TaNb3C4 (Pm-3m), neutral Nb vacancy, 32-atom cell | PBEsol | average nearest-neighbor outward relaxation at the defect site 0.008 Å | maximum atomic displacement in the host lattice 0.061 Å
CdPb<sub>3</sub>Te<sub>4</sub> (C2/m, No. 12), (100) surface plane, 21.9 Å film | PBEsol | mean distance to the closest neighbouring atom 3.045 Å | height difference between the highest and lowest nuclei in the film 20.97 Å | minimum atomic pair distance r<sub>min</sub> 2.942 Å
AlGaN<sub>2</sub> (P-4m2, No. 115), (100) surface plane, 7.9 Å film | r2SCAN+D3(BJ) | electron affinity 3.42 eV
Ge2BiSb3Te8 (Pm), sheet, 1 layer | rev-vdW-DF2 (remark: doubtful) | electron affinity 4.98 eV
AgORb (I4/mmm, No. 139) | r²SCAN | computed largest energy gap near the Fermi level 1.888 eV | computed occupied-unoccupied gap 1.888 eV
Al<sub>4</sub>GaIn<sub>3</sub>O<sub>12</sub> (R3, No. 146) | AM05 (remark: doubtful: it includes the strain energy of another functional's geometry) | GaAlO<sub>3</sub>–InAlO<sub>3</sub> mixing energy (R3c endmembers as reference) 14.76 meV per atom
AlGaO<sub>3</sub> (R-3, No. 148), (11-20) surface plane, 9.8 Å film | PBEsol | computed energy band gap 2.33 eV [observed: AlGaO3 (alloy, R-3c): band gap = 6.45 eV (film, XPS energy-loss onset)]
Pt3SiGe (Cmcm) | r²SCAN (remark: doubtful: it includes the strain energy of another functional's geometry) | Pt<sub>3</sub>Ge<sub>2</sub>–Pt<sub>3</sub>Si<sub>2</sub> mixing energy (Cmcm endmembers as reference) -15.07 meV per atom
rocksalt zirconium(III) nitride, (001) surface plane, 6.9 Å film | PBEsol | work function φ 2.23 eV [observed: ZrN (Fm-3m): work function = 3.9 eV]
Au<sub>2</sub>Pd (Cmcm, No. 63), (001) surface plane, 8.2 Å film | PBE | E<sub>surf</sub> 1.16 J/m^2
NbSi<sub>4</sub>W (Cmmm, No. 65), (100) surface plane, 9.1 Å film | PBE | density of states within about 0.2 eV of the Fermi energy 0.559 states/eV per atom
MoReS<sub>2</sub>Te<sub>2</sub> (Imm2, No. 44), neutral V<sub>S</sub> defect (next to 1 Mo and 2 Re), 24-atom cell | r²SCAN | density of states within about 0.4 eV of the Fermi energy 0.423 states/eV per atom
NbTa (Pm-3m, No. 221) | SevenNet-l3i5 (machine-learned potential) | formation energy -0.01 eV atom⁻¹
Ga3Te2Se, Sb substituting for Te (site 4 of 4) in a sheet, 12.5% Sb | LDA | work function φ 5.18 eV
N<sub>5</sub>Nb<sub>2</sub>TaV<sub>2</sub> (P3m1, No. 156) | PET-MAD-S 1.6 (machine-learned potential) | shear modulus (VRH average) 228.8 GPa | aggregate Young's modulus Y (VRH) 539.3 GPa | elastic constant C<sub>11</sub> 556.0 GPa | elastic constant C<sub>12</sub> 131.0 GPa | elastic constant C<sub>13</sub> 100.3 GPa | elastic constant C<sub>33</sub> 756.4 GPa
Ga<sub>2</sub>InSb<sub>3</sub> (P3m1, No. 156), As<sub>Sb</sub> defect (next to 3 Ga and 1 In), 1 in 12 | PBE | unit-cell edge length a 4.474 Å | unit-cell parameter c 10.96 Å | average distance from the dopant site to its 4 nearest neighbors 2.624 Å | change in cell volume per atom -1.713 %
TaP (tantalum monophosphide) (P-6m2, No. 187), (11-20) surface plane, 6.6 Å film | PBE (remark: doubtful: it includes the strain energy of another functional's geometry) | E<sub>surf</sub> 2.58 J/m^2
delta-titanium(III) nitride, (001) surface plane, 10.5 Å film | PBEsol | density of states within about 0.2 eV of the Fermi energy 0.413 states/eV per atom
In3Al2As5 (Imm2) | PBE+D3 | harmonic average of the effective mass of holes over crystal directions 0.337 m_0
Ni3Zn2O8 (P63mc), F substituting for O (next to 3 Ni), 1 in 16 | r²SCAN | unit-cell edge length a 5.709 Å | unit-cell parameter c 9.035 Å | average distance from the dopant site to its 3 nearest neighbors 1.987 Å | change in cell volume per atom 0.804 %
GeO<sub>8</sub>Zr<sub>3</sub> (I-42m, No. 121), Ta<sub>Zr</sub> defect (4-fold site), 1 in 6 | PBE | unit-cell edge length a 5.041 Å | unit-cell parameter c 10.57 Å | average distance from the dopant site to its 4 nearest neighbors 1.975 Å | change in cell volume per atom -0.485 %
C<sub>2</sub>Li<sub>4</sub>N<sub>3</sub>P (Amm2, No. 38), (110) surface plane, 4.0 Å film | HSE06@PBE | computed lowest direct bandgap 4.087 eV
CaIrO3 (Cmcm), neutral O vacancy (5-fold site), 30-atom cell | PBEsol | maximum atomic displacement in the host lattice 0.118 Å
Ga2PSb (P3m1), (11-20) surface, 6.2 Å film | PBE+D3 | IP 5.01 eV
CsKS (F-43m), (110) surface, 8.2 Å film | HSE06@PBE | IP 3.96 eV
Sb<sub>2</sub>SeTe<sub>2</sub>, two-dimensional crystal | LAK | IP 4.84 eV
B2 iron rhodium, (110) surface plane, 4.2 Å film | LDA | density of states within about 0.2 eV of the Fermi energy 1.110 states/eV per atom | spin polarization near E<sub>F</sub> -36.30 % | maximum spin magnetic moment on a single atom 3.102 Bohr magnetons
C<sub>2</sub>NbSi (P3m1, No. 156), neutral V<sub>Si</sub> defect (site 2 of 2), 32-atom cell | PBEsol | density of states within about 0.4 eV of the Fermi energy 0.331 states/eV per atom
CGe<sub>3</sub>Si<sub>2</sub> (Imm2, No. 44), (100) surface plane, 3.6 Å film | PET-MAD-S 1.6 (machine-learned potential) | E<sub>surf</sub> 0.97 J/m^2
zinc-blende HgSe (F-43m) | PET-OMAD-S (machine-learned potential) | cell volume per atom 28.8 Å³/atom [observed: volume = 28.07 Å³/atom (diffraction)]
Hf<sub>2</sub>S<sub>8</sub>SnTi (P2/m, No. 10) | PBE+D3(BJ) | average interlayer spacing 5.742 Å
Br<sub>9</sub>Cs<sub>3</sub>PbSn<sub>2</sub> (P-3m1, No. 164) | PBEsol | formation energy -1.38 eV atom⁻¹